compound	symmetry	case	method	remark	result	measured
Cu2TlGaSe4	I-4	-	PET-OMAD-S (machine-learned potential)	-	ΔHf -0.3 eV/atom	-
monoclinic GaLa2Si3	No. 5	-	HSE06 hybrid DFT	-	V/N 22 Å³ per atom	-
wurtz-stannite Ag2CdS4Si	-	under biaxial strain of -1.2% in the (010) plane	r2SCAN meta-GGA	-	unit-cell parameter a 7.557 Å; lattice constant b 7.149 Å; c 6.527 Å; ρ_calc 4.563 g cm⁻³; average nearest-neighbor distance ⟨dNN⟩ 2.278 Å; shortest Si–X distance (X in the first shell) 2.125 Å	Ag2CdS4Si (Pmn21): a = 7.957 Å (single crystal, 294 K, single-crystal X-ray diffraction, on the paper's own axes)
orthorhombic Mn2Ni3RhSc2	No. 69	-	DFT (PBEsol)	-	ΔHf -0.3 eV/atom	-
NiCoO2	R-3m	-	HSE06 hybrid DFT	doubtful: a missing or small moment may come from starting with too little spin, or none; without LO-TO splitting	highest phonon wavenumber at q = 0 (without LO–TO splitting) 787 cm⁻¹	-
monoclinic MgSe4TeZn4	No. 8	-	HSE06 hybrid DFT	doubtful	hole effective mass (harmonic mean over directions) 0.358 mₑ	-
Ta2VCN2	Cm	on the lattice of Ta2NbCN2	r2SCAN meta-GGA	-	average nearest-neighbor distance ⟨dNN⟩ 2.191 Å; mean bond length between the V site and its 6 nearest neighbours 2.219 Å	-
monoclinic Br4F4PbSn3	No. 8	-	SOGGA	doubtful: it includes the strain energy of another functional's geometry	ΔHf -1.6 eV/atom	-
tetragonal Co2FeNPd	No. 123	[110]–[001] shear strain: +3.38%	r2SCAN meta-GGA	without LO-TO splitting	highest phonon wavenumber at q = 0 (without LO–TO splitting) 662 cm⁻¹	-
orthorhombic NiSiV	No. 74	lattice fixed to that of NbNiSi	BEEF-vdW	-	average DOS within approximately ±0.2 eV of the Fermi level 0.966 states/eV per atom	-
rhombohedral Cd3MgS3Te	No. 160	-	TASK	-	calculated energy band gap 2.6 eV	-
trigonal In2Sb2Yb	No. 164	-	rVV10	doubtful: it relaxed to a cell whose proportions differ from the given one's by over 8%	average DOS within approximately ±0.2 eV of the Fermi level 0.595 states/eV per atom	-
orthorhombic Ge5Sn	No. 44	under biaxial strain of +3% in the (010) plane	GFN1-xTB (tight binding)	-	E_strained − E_unstrained 17.44 meV/atom; mean in-plane stress (negative in compression) 3.469 GPa	-
orthorhombic AgTi	No. 51	under biaxial strain of +2.4% in the (010) plane	DFT (PBEsol)	-	average DOS within approximately ±0.2 eV of the Fermi level 1.255 states/eV per atom; average vF 2.970 10⁵ m/s; maximum site-projected spin moment 0.000 Bohr magnetons; mean in-plane stress (negative in compression) 4.821 GPa; DOS spin polarization near EF 0.67 %	-
tetragonal Al2NbV	No. 139	-	HSE06 hybrid DFT	-	average DOS within approximately ±0.2 eV of the Fermi level 0.427 states/eV per atom; average vF 5.719 10⁵ m/s	-
orthorhombic Mg3Se2Te	No. 44	-	B3LYP	without LO-TO splitting	highest phonon wavenumber at q = 0 (without LO–TO splitting) 284 cm⁻¹	-
famatinite-type Ga3InN4	-	-	DFT (PBEsol)	-	lowest optical phonon frequency at Γ (imaginary shown as negative) 158.2 cm⁻¹	-
rhombohedral F6NaOs	No. 166	-	HSE06 hybrid DFT	without LO-TO splitting	highest phonon wavenumber at q = 0 (without LO–TO splitting) 701 cm⁻¹	-
orthorhombic AuLaPd4	No. 65	-	HSE06 hybrid DFT	-	V/N 19 Å³ per atom	-
monoclinic Cd2MgTe4Zn	No. 8	under biaxial strain of -3% in the (010) plane	PET-MAD-S 1.6 (machine-learned potential)	-	V/N 32 Å³ per atom	-
RbAlAsH	P3m1	-	DFT (PBEsol)	-	elastic stiffness coefficient c33 40.80 GPa; elastic stiffness coefficient c44 21.56 GPa; Poisson's ratio from the Hill-averaged bulk and shear moduli 0.240; speed of sound (longitudinal, polycrystalline) 4.297 km/s; polycrystalline transverse sound velocity 2.513 km/s; Debye temperature from elastic constants 293.6 K	-
cubic Cu3Pt	No. 221	-	DFT-LDA	-	V/N 12 Å³ per atom	-
Cs2ZnF5	P4/mmm	-2% biaxial strain in the (001) plane	r2SCAN meta-GGA	-	V/N 21 Å³ per atom	-
hexagonal Sc2SeTe	No. 194	-	PET-OMat-S (machine-learned potential)	-	elastic stiffness coefficient c44 58.14 GPa; Poisson's ratio from the Hill-averaged bulk and shear moduli 0.266; speed of sound (longitudinal, polycrystalline) 4.785 km/s; polycrystalline transverse sound velocity 2.703 km/s; Debye temperature from elastic constants 315.8 K	-
orthorhombic PtW	No. 51	-	r2SCAN meta-GGA	-	λ 0.346; electronic mean free path at room temperature 7.330 nm	-
tetragonal EuLaPo2	No. 123	-	PBEsol+U	-	average DOS within approximately ±0.2 eV of the Fermi level 0.443 states/eV per atom; average vF 6.113 10⁵ m/s; DOS spin polarization near EF 5.75 %; maximum site-projected spin moment 6.752 Bohr magnetons	-
tetragonal GeMg2P4Pb	No. 82	-	DFT (PBEsol)	-	V/N 24 Å³ per atom	-
tetragonal CaPt2Zr2	No. 139	-	PET-OMat-S (machine-learned potential)	-	elastic stiffness coefficient c44 25.31 GPa; Poisson's ratio from the Hill-averaged bulk and shear moduli 0.355; speed of sound (longitudinal, polycrystalline) 4.112 km/s; polycrystalline transverse sound velocity 1.952 km/s; Debye temperature from elastic constants 228.5 K	-
triclinic Al2AsPSe6Te2	No. 1	-	r²SCAN50	-	calculated energy band gap 3.1 eV	-
triclinic O11Sc2Si4	No. 2	lattice fixed to that of Al2Si4O11	r²SCAN+D3(BJ)	without LO-TO splitting	highest phonon wavenumber at q = 0 (without LO–TO splitting) 1125 cm⁻¹	-
cubic AlNbTaTi	No. 216	-	RPA@r²SCAN	-	ΔHf -0.2 eV/atom	-
tetragonal AuLa3Zn2	No. 123	-	vdW-DF2	-	ΔHf -0.6 eV/atom	-